First-principles data

orthorhombic Ti2NbAl5 [Pmm2], -3% equibiaxial strain in (100)
functional: WC
density of states within about 0.2 eV of the Fermi energy: 0.475 states/eV per atom

hexagonal YLiSi [P-62m]
functional: r²SCAN
remark: doubtful
density of states within about 0.2 eV of the Fermi energy: 0.079 states/eV per atom

trigonal SnSi2Ge3 [P3m1], P = 2 GPa
functional: PBEsol
unit-cell edge length a: 4.008 Å
lattice parameter c: 9.872 Å
volumetric mass density: 4.749 g/cm³
nearest-neighbor distance averaged over all atoms: 2.410 Å
minimum first-shell coordination distance d_min of Ge: 2.361 Å
longest Ge–neighbour distance in the first coordination sphere: 2.613 Å

C15 HfNi2 [Fd-3m]
functional: PBEsol
volumetric mass density: 12.32 g/cm³
nearest-neighbor distance averaged over all atoms: 2.555 Å
unit-cell edge length a: 6.833 Å
⟨dNN⟩ (Ni site, 6-fold coordination): 2.416 Å
measured: a = 6.906 Å (diffraction)

Mg3SbBi [P3m1], +1.6% biaxial strain in the (0001) plane
functional: PBE
atomic volume: 29 A^3/atom

Pb2HfTiO6 [P4/mmm]
functional: MACE-MPA-0+D3(BJ) (machine-learned potential)
atomic volume: 13 A^3/atom

CsYCdSe3 [Cmcm]
functional: PBE
calculated Eg: 2.1 eV
measured: optical gap = 2.54 eV (for light along the 11.1 Å axis, at an unstated temperature, by optical absorption, on a single crystal)

cubic ZnSe, -3% equibiaxial strain in (001)
functional: LDA
ΔE vs. the undeformed cell: 11.24 meV/atom
mean in-plane stress σ∥ (positive = tensile): -2.836 GPa

Sn3GeTe4, sheet
functional: HSE06@PBE
calculated direct gap Eg,dir: 0.956 eV

tetragonal MgHg2ZnSe4 [I-42m]
functional: PBEsol
volumetric mass density: 6.317 g/cm³
nearest-neighbor distance averaged over all atoms: 2.550 Å
unit-cell edge length a: 5.926 Å
lattice parameter c: 24.15 Å

CoAl3 [Pm-3m], -1.2% uniaxial strain along [111]
functional: EAM (force field)
ΔE vs. the undeformed cell: 0.863 meV/atom
uniaxial stress (tension positive): -1.619 GPa

orthorhombic CaSrSn2Se6 [Imm2]
functional: PET-MAD-S 1.6 (machine-learned potential)
atomic volume: 28 A^3/atom

tetragonal Ba2Mn3As2O2 [I-4m2]
functional: PBEsol
magnetic moment per atom: 0.5 Bohr magnetons per atom

tetragonal KNbO3, uniaxial strain ∥ [100]: +1.6%
functional: PBE
atomic volume: 14 A^3/atom
measured: unstrained KNbO3 (P4mm): volume = 12.98 Å³/atom (diffraction)

rhombohedral PtSO [R3m]
functional: PBE+D3(BJ)
atomic volume: 17 A^3/atom

double perovskite Ba2LuRuO6
functional: PBE
remark: not the ground state
magnetic moment per atom: 0.3 Bohr magnetons per atom

cubic AuAl3 [Fm-3m], same cell size and shape as AuGa3
functional: r²SCAN
remark: doubtful
density of states within about 0.2 eV of the Fermi energy: 0.334 states/eV per atom

monoclinic HfZr3S8 [C2/m]
functional: r²SCAN
heat of formation: -1.5 eV/atom

trigonal PbCd2SSe2 [P-3m1]
functional: PBE
minimum optical phonon frequency ω_min at the Γ point (imaginary modes negative): 23.30 1/cm

rhombohedral Ti2Si3C5 [R3m], -1.2% equibiaxial strain in (0001)
functional: PBEsol
calculated Eg: 0.9 eV

tetragonal LiInO2, P = 10 GPa
functional: PBEsol
low-frequency dielectric constant: 16

Tl2MnGeTe4 [I-42m]
functional: PBE
remark: doubtful: it includes the strain energy of another functional's geometry
heat of formation: -0.2 eV/atom

cubic perovskite SrNbO3, -0.75% equibiaxial strain in (001)
functional: PBE
volumetric mass density: 5.747 g/cm³
nearest-neighbor distance averaged over all atoms: 2.184 Å
minimum first-shell coordination distance d_min of Sr: 2.846 Å
longest Sr–neighbour distance in the first coordination sphere: 2.864 Å
εzz (z normal to the (001) plane): 0.485 %

monoclinic TaW3Mo3 [Cm], (001) biaxial strain, ε∥ = +1%, ε⊥ = 0
functional: PBE
nearest-neighbor distance averaged over all atoms: 2.751 Å
minimum first-shell coordination distance d_min of Mo: 2.739 Å
longest Mo–neighbour distance in the first coordination sphere: 3.272 Å